* Pd2BaP4 in I4/mmm: MN15-L mean density of states in a window of roughly ±0.4 eV centred on E_F 0.249 states/eV per atom
* silicon carbide (SiC) in Cm, boron replacing carbon (B_C) (site 3 of 7), 7.14% B: HSEsol mean density of states in a window of roughly ±0.4 eV centred on E_F 0.025 states/eV per atom
* Al2CuAu4Mg in R-3m, neutral oxygen interstitial defect (O_i), 32-atom cell: HSEsol mean density of states in a window of roughly ±0.4 eV centred on E_F 0.223 states/eV per atom
* Sn2GaIn9 in P4/mmm: LDA mean density of states in a window of roughly ±0.4 eV centred on E_F 0.490 states/eV per atom
* 1T-palladium ditelluride, beryllium replacing palladium (Be_Pd), 1 in 9: mBEEF mean density of states in a window of roughly ±0.4 eV centred on E_F 0.448 states/eV per atom
* nickel (Ni) in Fm-3m: TM mean density of states in a window of roughly ±0.4 eV centred on E_F 1.317 states/eV per atom, spin polarization ratio near the Fermi energy -72.22 %, largest on-site spin moment 0.686 μB [observed: ordered moment = 0.62 μB (for Ni, neutron scattering)]
* GaCu2Ti in Fm-3m, zinc replacing copper (Zn_Cu), 1 in 16: PBEsol mean density of states in a window of roughly ±0.4 eV centred on E_F 0.458 states/eV per atom
* Cu2Pd3O8 in Imm2: r2SCAN mean density of states in a window of roughly ±0.4 eV centred on E_F 0.414 states/eV per atom, maximum zone-centre phonon frequency ω_max of the modelled cell 652.6 cm-1, Poisson's ratio (Hill) 0.318, isotropic aggregate V_P 5.327 km s⁻¹, transverse acoustic velocity v_T in polycrystalline form 2.752 km s⁻¹, Θ_D (elastic) 408.0 K
* NiPd2Te6 in P-31m, neutral palladium vacancy defect (Vac_Pd), 27-atom cell: r2SCAN+SOC mean density of states in a window of roughly ±0.4 eV centred on E_F 0.511 states/eV per atom
* Pt2TiSSe5 in P3m1, antimony replacing sulfur (Sb_S), 1 in 4: r2SCAN+D3(BJ) mean density of states in a window of roughly ±0.4 eV centred on E_F 0.293 states/eV per atom
* Ti8Nb2CrSb5 in C2: OFR2 mean density of states in a window of roughly ±0.4 eV centred on E_F 0.865 states/eV per atom
* B1 zirconium mononitride: AM05 mean density of states in a window of roughly ±0.4 eV centred on E_F 0.325 states/eV per atom